Calculated properties

Formula & Space group & Theory & ε∞ (r2SCAN) & experimental value \\
\hline
monoclinic Na₃Mg₂TaO₆ & #12 & DFT (r2SCAN) & 3.20 & - \\
rhombohedral MgWN₂ & #160 & DFT (r2SCAN) & 9.81 & - \\
monoclinic MgZnBe₂Te₄ & #7 & DFT (r2SCAN) & 6.60 & - \\
orthorhombic GeS & #26 & DFT (r2SCAN) & 11.59 & GeS (Pnma): electronic permittivity 14.8 (along c) \\
KUVO6 & P21/c & DFT (r2SCAN) & 3.73 & - \\
LiAg2SbS4 & I-4 & DFT (r2SCAN) & 6.50 & - \\
InGeAsO6 & P-31c & DFT (r2SCAN) & 3.91 & - \\
triclinic CaLu₂ZrSeS₅ & #1 & DFT (r2SCAN) & 6.55 & - \\
Aurivillius-phase Bi₂W₂O₉ & #60 & DFT (r2SCAN) & 5.58 & - \\
monoclinic CsGaSe₂ & #15 & DFT (r2SCAN) & 3.99 & - \\
tetragonal AgHg₂InS₄ & #121 & DFT (r2SCAN) & 8.95 & - \\
Li2Al2W3TeO16 & P1 & DFT (r2SCAN) & 4.20 & - \\
RbBa2Sr2Ca2H5S4 & C2/m & DFT (r2SCAN) & 3.89 & - \\
monoclinic AlTe & #12 & DFT (r2SCAN) & 7.03 & - \\
rhombohedral HfGeSe₃ & #148 & DFT (r2SCAN) & 14.50 & - \\
chalcopyrite CuGaSe₂ & - & DFT (r2SCAN) & 9.58 & electronic permittivity 7.3 (298 K, from refractive index squared) \\
triclinic LiCu₅Mg₃Zn₄Al₄Se₁₆ & #1 & DFT (r2SCAN) & 6.31 & - \\
monoclinic Ca₃WO₆ & #14 & DFT (r2SCAN) & 4.05 & - \\
CaCdP2S6 & C2 & DFT (r2SCAN) & 4.93 & - \\
hexagonal Ba₄Sr₃IClF₁₂ & #174 & DFT (r2SCAN) & 2.65 & - \\
rhombohedral As₂S₉ & #155 & DFT (r2SCAN) & 3.24 & - \\
Li2Ba2AgAsTe2 & P63mc & DFT (r2SCAN) & 7.84 & - \\
BaAgInSe3 & Cmcm & DFT (r2SCAN) & 9.27 & - \\
orthorhombic Zn₂Be₃Te₅ & #36 & DFT (r2SCAN) & 7.16 & - \\
hexagonal Ca₃Mg₂Te₅ & #194 & DFT (r2SCAN) & 6.46 & - \\
CsRbPt & P63/mmc & DFT (r2SCAN) & 6.34 & - \\
cubic Ra₂ZnTeO₆ & #225 & DFT (r2SCAN) & 4.49 & - \\
cubic ordered Mg₀.₂₅Zn₀.₇₅Te & #215 & DFT (r2SCAN) & 7.02 & - \\
LiBiOTe & P4/nmm & DFT (r2SCAN) & 9.44 & - \\
monoclinic CaBAsO₅ & #15 & DFT (r2SCAN) & 3.73 & - \\
rutile SnO₂ & #136 & DFT (r2SCAN) & 4.12 & electronic permittivity 4 (rutile) \\
trigonal BaSrCaMgSi₂O₈ & #156 & DFT (r2SCAN) & 3.16 & - \\